Computed values

Compound & Symmetry & measured & Functional & Heat of formation [eV atom⁻¹] \\
\hline
Rb2KVF6 & P-1 & - & r2SCAN+U & -3.17 \\
AlAsS4 & I-4, #82 & - & r2SCAN+rVV10 & -0.52 \\
Ti8FeAu3 & P4/mmm, #123 & - & r2SCAN & -0.30 \\
Sc6GeSi2Se3 & C2/m, #12 & - & r2SCAN & -1.35 \\
LaCu4Ga8 & I4/mmm, #139 & - & r2SCAN & -0.23 \\
C14H13Cl2NO3 & P-1, #2 & - & r2SCAN+rVV10 & -0.17 \\
TiTaWRh & P4mm, #99 & - & r2SCAN & -0.41 \\
MgInGaSe4 & I-4, #82 & - & r2SCAN+rVV10 & -0.92 \\
Ti3Pd3Pt2 & Pmmm & - & r2SCAN & -0.77 \\
TiAuAl2 & P4/mmm, #123 & - & r2SCAN & -0.54 \\
jarosite-type RbFe3(SeO4)2(OH)6 & - & - & r2SCAN+U & -1.30 \\
MoCrIr2 & I4/mmm & - & r2SCAN & -0.23 \\
α-FeC2O4·2H2O & - & - & r2SCAN+U+rVV10 & -1.24 \\
BaSrCu2O4 & Amm2, #38 & - & r2SCAN+U & -1.93 \\
BaCuFeCmO5 & P4mm, #99 & - & r2SCAN+U & -2.40 \\
CaAg2GaS4 & I-42m, #121 & - & r2SCAN & -0.90 \\
MnS5F & P1, #1 & - & r2SCAN+rVV10 & -0.57 \\
ScAu3 & Pmmn, #59 & - & r2SCAN & -0.68 \\
C28H34CuN4O6 & P-1, #2 & - & r2SCAN+rVV10 & -0.23 \\
SrMg2Ga4 & Immm, #71 & - & r2SCAN & -0.33 \\
Rb4SrPu3O12 & Im-3m, #229 & - & r2SCAN+U & -2.61 \\
copper antimony disulfide & C2/c, #15 & CuSbS2 (Pnma): formation enthalpy -127 kJ/mol (at 298 K, by electromotive force measurements) & r2SCAN & -0.29 \\
La2YP3 & I4/mmm, #139 & - & r2SCAN+rVV10 & -1.80 \\
RhGe13Si17P & Pm, #6 & - & r2SCAN & -0.01 \\